First-principles data

Measurements on BaCoO3 (P63/mmc) find an ordered moment of 0.53 μB (for Co, by neutron diffraction, on a powder). Calculations on 2H-BaCoO3 (space group P63/mmc) with WC yield a density of states within about 0.2 eV of the Fermi level of 0.457 states/eV per atom, a spin polarisation near the Fermi level of -94.01 % and a largest spin moment on one atom of 0.777 μB.
Calculations on Nb$_2$TaCN$_2$ (space group Cm) with PBEsol yield a density of states within about 0.2 eV of the Fermi level of 0.457 states/eV per atom.
Calculations on PtAu$_2$Ag (space group F-43m) with PBEsol yield a density of states within about 0.2 eV of the Fermi level of 0.324 states/eV per atom and a mean Fermi velocity of 9.076 10⁵ m/s.
With r2SCAN, we obtain for Ru$_3$Mo$_2$ (space group P-3m1) (under 10 GPa pressure) a density of states within about 0.2 eV of the Fermi level of 0.918 states/eV per atom.
With r2SCAN+rVV10, we obtain for Cr$_2$Nb$_2$CN (space group P4mm) (+1.5% [100] uniaxial strain) a density of states within about 0.2 eV of the Fermi level of 0.411 states/eV per atom.
As measured, Fe (Im-3m) has a Young's modulus of 211.9 GPa (single crystal, resonant ultrasound at room temperature). As measured, Fe (bcc, Im-3m) has a shear modulus of 81.6 GPa. Calculations on elemental iron (space group Fm-3m) with LDA (remark: doubtful) yield a density of states within about 0.2 eV of the Fermi level of 1.609 states/eV per atom, a mean Fermi velocity of 3.809 10⁵ m/s, a shear modulus (Hill average) of 206.2 GPa, a Young's modulus (Hill average) of 516.9 GPa, an elastic constant C11 of 518.8 GPa and an elastic constant C12 of 264.3 GPa.
With PBEsol, we obtain for VBaSe$_3$ (space group P6$_3$/mmc) (FM) a density of states within about 0.2 eV of the Fermi level of 0.840 states/eV per atom, a spin polarisation near the Fermi level of 70.15 % and a largest spin moment on one atom of 0.949 μB.
With LDA, we obtain for VTaBe$_2$C$_2$ (space group P-6m2) a density of states within about 0.2 eV of the Fermi level of 0.462 states/eV per atom.
Calculations on Zr$_2$HfCN$_2$ (space group P3m1) with PBE+rVV10L yield a density of states within about 0.2 eV of the Fermi level of 0.301 states/eV per atom.
Calculations on ordered Si$_{0.125}$Ge$_{0.875}$ (space group Cm) with LDA yield a density of states within about 0.2 eV of the Fermi level of 0.031 states/eV per atom.
With PBE+SOC, we obtain for Ta$_4$GeC$_3$ (space group P-43m) (+0.5% [001] uniaxial strain) a density of states within about 0.2 eV of the Fermi level of 0.382 states/eV per atom.
Calculations on TaSbSe$_5$ (space group I4mm) with PBEsol yield a density of states within about 0.2 eV of the Fermi level of 0.435 states/eV per atom.
Calculations on elemental ruthenium with PBE yield a density of states within about 0.2 eV of the Fermi level of 0.812 states/eV per atom and a mean Fermi velocity of 6.698 10⁵ m/s.
With r2SCAN, we obtain for CoMoSi (space group P-62m) a density of states within about 0.2 eV of the Fermi level of 0.933 states/eV per atom.
With AM05, we obtain for rhombohedral elemental bismuth (+3% strain along [1-100], no Poisson relaxation) (remark: doubtful) a density of states within about 0.2 eV of the Fermi level of 0.085 states/eV per atom.
With revTPSS, we obtain for Zr$_3$CN$_2$ (space group P-3m1) a density of states within about 0.2 eV of the Fermi level of 0.293 states/eV per atom.